{"formula": "Fe2MnSi", "sg": "Fm-3m", "xc": "DFT-r2SCAN", "magnetic moment per atom [Bohr magnetons per atom]": 0.00, "observed": "saturation moment per atom 0.625 μB (isothermal magnetization at 100 K)"}
{"formula": "K2CeYO4", "sg": "P2/m", "xc": "r2SCAN+U", "electron effective mass [m_e]": 0.80}
{"formula": "Ag2CrV2S6", "sg": "C2/m", "xc": "r2SCAN shifted to the HSE06 gap", "static refractive index n(0)": 3.52, "optical dielectric constant": 12.4, "RI at 589 nm": 2.77, "optical anisotropy Δn in the long-wavelength limit": 1.199, "optical birefringence at 589 nm": 1.365, "energy at which direct absorption first reaches 1 per micrometre [eV]": 1.04}
{"formula": "Na2CeVO4", "sg": "P2/m", "xc": "r2SCAN+U", "E_f [eV per atom]": -2.56}
{"formula": "YAgSe2", "sg": "P3m1", "xc": "r2SCAN+rVV10 shifted to the HSE06 gap", "calculated E_onset − E_g [eV]": 0.13, "energy at which direct absorption first reaches 10 per micrometre [eV]": 3.23, "α_dir(589 nm) [per μm]": 0.00, "ideal solar cell efficiency η (thickness L = 0.5 μm, direct absorption) [%]": 8.0}
{"formula": "Te2SO4F6", "sg": "P212121", "xc": "r2SCAN with spin–orbit coupling", "valence-band spin-splitting energy [meV]": 15, "CB spin splitting [meV]": 29}
{"formula": "Cs2NaCmI6", "sg": "Fm-3m", "xc": "r2SCAN+rVV10", "onset of opposite-spin states below the top of the valence band [eV]": 0.00, "opposite-spin conduction band edge above the CBM [eV]": 0.72}
{"formula": "Sc4SnGeN", "sg": "Cmcm", "xc": "DFT-r2SCAN", "spin contribution to the total magnetic moment with SOC [μB per formula unit]": 0.75}